First-principles data

Measurements on unstrained BAs (F-43m) find a volume of 13.63 Å³/atom (diffraction). We ran PBE+D3(BJ) on cubic BAs (F-43m) (+3% uniaxial strain along [111]) and found that its volume is 13.9 Å³/atom.